[DFT-r2SCAN] Au2AgIn in Pmmn: formation enthalpy = -0.16 eV atom⁻¹
[DFT-r2SCAN] Li2TiN2 in P-3m1: density = 3.41 g/cm3, energy of cohesion = 4.71 eV atom⁻¹
[DFT-r2SCAN] KNb4O5F in #123: elastic shear modulus = 96 GPa, Young's modulus E = 241 GPa
[r2SCAN+rVV10] K2LiCrI6 (potassium lithium chromium iodide) in #12: formation enthalpy = -1.13 eV atom⁻¹
[DFT-HSE06] Hg2CdO2 (mercury cadmium oxide) in #12: theoretical energy band gap = 1.21 eV
[DFT-PBE] strontium tantalum oxynitride in #127: theoretical minimum vertical gap between the valence and conduction bands = 0.66 eV [expt.: SrTaO2N (tetragonal perovskite, I4/mcm): band gap 2.1 eV (powder, diffuse reflectance)]
[DFT-PBE] CsNiCrBr6 in F-43m: formation enthalpy = -0.69 eV atom⁻¹
[r2SCAN+U] SnVO(PO4) in P-1: density = 4.60 g/cm3, energy above the convex hull of competing phases = -3 meV/atom